{"compound": "monoclinic IrPt3Si4", "space_group": "Pm", "method": "GGA-PBEsol", "lattice constant a [Å]": 5.489, "lattice constant b [Å]": 3.591, "lattice constant c [Å]": 5.967, "density [g/cm³]": 12.57, "mean distance to the nearest neighbour [Å]": 2.412, "β of the conventional cell [°]": 90.32}
{"compound": "trigonal In6P5As", "space_group": "P3m1", "method": "GGA-PBEsol", "remark": "doubtful: the gap is so narrow that the bands may be inverted", "electron effective mass [m_e]": 0.03}
{"compound": "Ni2CuSn", "space_group": "F-43m", "system": "at 8 GPa", "method": "PET-OMat-S (machine-learned potential)", "volume [Å³/atom]": 13, "expt.": "Ni2CuSn (Fm-3m) at ambient pressure: volume 13.05 Å³/atom (diffraction)"}
{"compound": "AuAgSn2", "space_group": "Pmma", "method": "GGA-PBEsol", "density [g/cm³]": 10.01, "mean distance to the nearest neighbour [Å]": 2.817, "lattice constant a [Å]": 5.555, "lattice constant b [Å]": 4.389, "lattice constant c [Å]": 7.378, "mean distance from the Ag site to its 8 nearest neighbours [Å]": 2.838}
{"compound": "orthorhombic CsCdI2Br", "space_group": "Pmm2", "method": "DFT-LDA", "volume [Å³/atom]": 36}
{"compound": "hexagonal HgSiN2", "space_group": "P-6m2", "method": "PBE+D3(BJ)", "volume [Å³/atom]": 15}
{"compound": "NaCl-type YAs", "method": "rev-vdW-DF2", "remark": "without LO-TO splitting", "highest zone-center phonon [cm-1]": 183}
{"compound": "trigonal GaAl3B2N6", "space_group": "P3m1", "method": "revPBE", "theoretical band gap [eV]": 3.6}
{"compound": "trigonal CSi3", "space_group": "P3m1", "system": "+1% isotropic strain within the (0001) plane", "method": "GGA-PBEsol", "volume [Å³/atom]": 15}
{"compound": "monoclinic RuNi3GeSi3", "space_group": "Pm", "method": "LAK", "remark": "doubtful: it includes the strain energy of another functional's geometry", "formation energy [eV/atom]": -0.3}
{"compound": "cubic MgFe2O4", "space_group": "Fd-3m", "method": "GGA-PBEsol", "remark": "not the ground state", "magnetic moment [μB/atom]": 1.2, "expt.": "saturation moment per atom 0.157 μB (spinel, extrapolated to 0 K)"}
{"compound": "monoclinic Li3VF6", "space_group": "P2_1/c", "method": "PBE+U", "formation energy [eV/atom]": -3.2}